[PET-OMAD-S (machine-learned potential)] LiRhSc2 [Fm-3m, cubic]: V/N = 16.9 A^3/atom
[DFT (PBEsol)] L10 GaTi: V/N = 15.2 A^3/atom
[rigid-ion Morse (force field)] Mg2O6SiTi [R3, rhombohedral], uniaxial strain ∥ [11-20]: +1.2%: V/N = 9.6 A^3/atom
[DFT-LDA] Li2PdI6 [I4/mmm], at 1.5 GPa: V/N = 30.5 A^3/atom
[PBE+U] BaLuO6V2 [Cmmm, orthorhombic]: V/N = 12.0 A^3/atom
[r2SCAN meta-GGA] gray antimony (Sb), uniaxial strain ∥ [1-100]: -1.5%: V/N = 31.4 A^3/atom; vs observed: unstrained Sb (R-3m): volume 30.14 Å³/atom (diffraction)
[PET-MAD-S 1.6 (machine-learned potential)] Ca3F2Br4 [I4/mmm]: V/N = 33.7 A^3/atom
[DFT (PBE)] rutile GeO2, uniaxial strain ∥ [100]: +1.6%: V/N = 9.8 A^3/atom; vs observed: unstrained GeO2 (P42/mnm): volume 9.22 Å³/atom (diffraction)
[optB88-vdW] Co3Fe3Ni2 [Pmmm, orthorhombic]: V/N = 11.2 A^3/atom
[SevenNet-l3i5 (machine-learned potential)] FeO3Ti [R3c, rhombohedral] (remark: not the ground state): V/N = 10.9 A^3/atom; vs observed: FeO3Ti (R-3): volume 10.53 Å³/atom (diffraction)
[DFT (PBEsol)] C2N4Ti3Zr3 [Cm, monoclinic]: V/N = 10.9 A^3/atom
[MACE-MPA-0 (machine-learned potential)] GeSiO4 [C2]: V/N = 16.5 A^3/atom
[SCAN] Hg2Pr [P6/mmm, hexagonal] (remark: not the ground state; doubtful: it relaxed to a cell whose proportions differ from the given one's by over 8%): V/N = 25.3 A^3/atom
[MACE-MPA-0 (machine-learned potential)] Al3GaInN5 [R3m, rhombohedral], (0001) biaxial strain, ε = -2%: V/N = 11.4 A^3/atom
[r2SCAN meta-GGA] F4K2OSe [Cmcm, orthorhombic]: V/N = 16.1 A^3/atom
[SevenNet-0 (machine-learned potential)] CoRuV4 [P4/mmm, tetragonal]: V/N = 15.0 A^3/atom
[DFT-LDA] BaCd [Pm-3m, cubic]: V/N = 33.8 A^3/atom
[DFT (PBEsol)] LiMg2Mn3O8 [R3m, rhombohedral], (0001) biaxial strain, ε = -2.4%: V/N = 9.5 A^3/atom
[PET-OMAD-S (machine-learned potential)] Pt2Ru2GeSi3 [Pm], +3% biaxial strain in the (001) plane: V/N = 14.7 A^3/atom
[DFT (PBEsol)] HfV3O8 [Pmmm], +1.5% biaxial strain in the (001) plane: V/N = 10.8 A^3/atom
[CHGNet 0.3.0 (machine-learned potential)] HgZnSSe [R3m], +1% uniaxial strain along [0001]: V/N = 25.4 A^3/atom
[PW91] HgZn2S2Se [Imm2]: V/N = 23.8 A^3/atom
[DFT (PBEsol)] GeO8Si3 [Cmmm, orthorhombic]: V/N = 8.2 A^3/atom
[DFT (PBEsol)] GeSi2 [Cm, monoclinic]: V/N = 21.0 A^3/atom
[PET-OMat-S (machine-learned potential)] MoO6W [Pmm2, orthorhombic], (010) biaxial strain, ε = -2%: V/N = 13.8 A^3/atom
[DFT (PBE)] pyrite-type RuTe2, (001) biaxial strain, ε = +2%: V/N = 23.3 A^3/atom; vs observed: unstrained RuTe2 (Pa-3): volume 21.75 Å³/atom (diffraction)
[CHGNet 0.3.0 (machine-learned potential)] Ag3LiS2 [Ibam, orthorhombic], uniaxial strain ∥ [100]: -0.75%: V/N = 21.7 A^3/atom
[DFT-LDA] AsP [R3m, rhombohedral] (remark: doubtful: it relaxed to a cell whose proportions differ from the given one's by over 8%): V/N = 17.9 A^3/atom
[MACE-MPA-0 (machine-learned potential)] Al8P7Sb [R3m, rhombohedral]: V/N = 21.6 A^3/atom
[PET-OMAD-S+D3(BJ) (machine-learned potential)] AlInO3 [P63/mmc, hexagonal], P = 3 GPa: V/N = 10.6 A^3/atom
[DFT (PBEsol)] GeN2OSi [P21, monoclinic], (010) biaxial strain, ε = -1.5%: V/N = 12.5 A^3/atom
[MACE-MPA-0 (machine-learned potential)] V2WTi2C5 [R-3m]: V/N = 9.7 A^3/atom